Computed values

crystal, space group, method, volume [Å3/atom], lab value
Sc6C3S2, "C2/m, monoclinic", r²SCAN, 16.3, -
Cs3RbK2I6, C2/m, r2SCAN+rVV10, 50.4, -
TaCuAl, "Amm2, orthorhombic", r²SCAN, 14.3, -
BaCrN3, "P2_1/m, monoclinic", r²SCAN, 15.0, -
C6H6O7, P212121, r2SCAN+rVV10, 9.1, "volume = 9.64 Å³/atom (292 K, diffraction)"
Cu3NiO(PO4)2, P21/c, r2SCAN+U, 10.6, -
Hf2TiIrAu2Al3, Amm2, r²SCAN, 17.3, -
α-Zr5Si4, -, r²SCAN, 18.5, -
Sr3YSe4, Cmmm, r2SCAN+rVV10, 28.2, -
MnPd7, Fm-3m, r²SCAN, 14.9, -
CaScGa2, "P4/mmm, tetragonal", r²SCAN, 21.2, -
Rb2SiSe3, "C2/m, monoclinic", r2SCAN+rVV10, 32.7, -